Computed values

We ran PBEsol on a (010) slab of ordered Cd0.25Zn0.75S in Cm (9.6 Å film) and found that its E_vac − E_CBM is 3.81 eV.

We ran HSE06 on a (11-20) slab of rubidium lanthanum selenide (RbLaSe2) in R-3m (13.2 Å film) and found that its E_vac − E_CBM is 1.97 eV.

When a (010) slab of Na2CsH2F in Immm (11.5 Å film) is calculated with HSE06, the E_vac − E_VBM is 4.47 eV.

When Hf2GeSiO8 in C2 is calculated with PBEsol (remark: doubtful: it relaxed to a cell whose proportions differ from the given one's by over 8%), the calculated largest gap near E_F is 4.514 eV and the calculated energy gap between occupied and unoccupied states is 4.514 eV.

When neutral germanium on the silicon site (GeSi) in ordered Mn5Ge1.5Si1.5 in P-62m (32-atom cell) is calculated with r2SCAN, the avg. 1NN radial relaxation around the defect (+ outward, − inward) is 0.034 Å and the maximum change in position of a host atom is 0.063 Å.

When Pb substituting for B in CuBO2 in I-42d (1 in 10) is calculated with TASK, the M_tot per cell is 0.996 μB and the highest spin moment of any atom is 0.270 μB.

When a thin (11-20)-oriented layer of ordered Cs0.8K0.2H (about 9 Å thick (on the ordered crystal's own axes), with Rb for the outermost Cs) is calculated with PBEsol+D3(BJ), the E_vac − E_VBM is 2.85 eV.

We ran HSE06 on neutral titanium on the zirconium site (TiZr) in ordered Hf0.5Zr0.5TiAs in I4mm (30-atom cell, from the pure elements) (remark: doubtful: it includes the strain energy of another functional's geometry) and found that its defect formation energy is 0.77 eV.

We ran HSE06 on a (010) slab of Au2ZnAl2 intermetallic in Pmmn (10.8 Å film) and found that its calculated bandgap energy is 0.00 eV.

We ran LDA on ordered PtS0.6SeTe0.4 in P3m1 (remark: doubtful: it relaxed to a cell whose proportions differ from the given one's by over 8%) and found that its formation enthalpy is -0.42 eV/atom.

When silver-site chromium (CrAg) in AgNCO in Cmcm (12.5% Cr) is calculated with DD-r²SCANH (remark: doubtful), the calculated largest gap near E_F is 1.205 eV. In the lab, undoped AgNCO (Cmcm) shows an optical gap of 4.0 eV (optical).

We ran LDA on the neutral selenium vacancy (VSe) in ordered In0.5Ga0.5S0.75Se0.25 in R3m (32-atom cell, from the pure elements) (remark: doubtful: it includes the strain energy of another functional's geometry) and found that its defect formation energy is 3.08 eV.

We ran vdW-DF-cx on ordered Ga0.5Al1.5NAs in P1 and found that its near-Fermi-level density of states (DOS, window half-width ≈ 0.4 eV) is 0.064 states/eV per atom.

We ran HSEsol on a (10-11) slab of Mo6Ni7 intermetallic in R-3m (12.1 Å film) and found that its calculated bandgap energy is 0.00 eV.

We ran HSE06 on a (100) slab of tin germanide (SnGe2) in I-4m2 (8.4 Å film, hydrogen-capped) (remark: doubtful: it includes the strain energy of another functional's geometry) and found that its surface formation energy with respect to the bulk and H2 molecules is 0.335 J/m^2.

We ran PBEsol+DMFT on a (100) slab of thallium manganese tin telluride (Tl2MnSnTe4) in I-42m (8.4 Å film) (remark: not the ground state) and found that its maximum dynamically screened moment of a d shell in the paramagnetic state is 4.817 μB and its largest instantaneous d-electron local moment is 4.837 μB.

When a neutral Nb vacancy in Nb2MoRu in P4/mmm (32-atom cell, from the pure elements) is calculated with PET-OMAD-S (machine-learned potential), the defect formation energy is 3.25 eV.

When cesium-site potassium (KCs) in cesium molybdenum fluoride (Cs2MoF6) in P-3m1 (1 in 6) is calculated with revPBE0, the M_tot per cell is 6 μB and the highest spin moment of any atom is 1.274 μB.

We ran HSE06 on bismuth-site arsenic (AsBi) (site 2 of 2) in yttrium bismuth oxide (Y3BiO6) in R-3 (1 in 4) and found that its lattice constant a is 9.614 Å, its unit cell dimension c is 11.49 Å, its mean dopant-site bond length (CN = 6) is 2.344 Å and its relative variation of the volume per atom is -1.072 %.

When the neutral zinc vacancy (VZn) (next to 4 Se) in ordered Cd0.6Zn0.4Se0.8Te0.2 in R3m (40-atom cell, from the pure elements) is calculated with PBEsol (remark: doubtful), the defect formation energy is 2.80 eV.

We ran PBEsol on neutral nickel on the silicon site (NiSi) in scandium nickel gallium silicide (Sc3NiGa3Si2) in P31m (27-atom cell) and found that its near-Fermi-level density of states (DOS, window half-width ≈ 0.4 eV) is 0.407 states/eV per atom.

We ran SCAN+rVV10 on gallium-site tin (SnGa) in YRhInGa4 intermetallic in P4/mmm (1 in 16) (remark: doubtful: it includes the strain energy of another functional's geometry) and found that its energy of substitution is 0.51 eV.

We ran BEEF-vdW on the (100) surface of Nb2WSi2 in P4/mbm (9.8 Å film) and found that its WF is 4.59 eV.

When a (001) slab of trinickel aluminide (Ni3Al) in Pmmn (8.6 Å film) is calculated with EAM (force field), the surface energy σ is 2.13 J/m^2.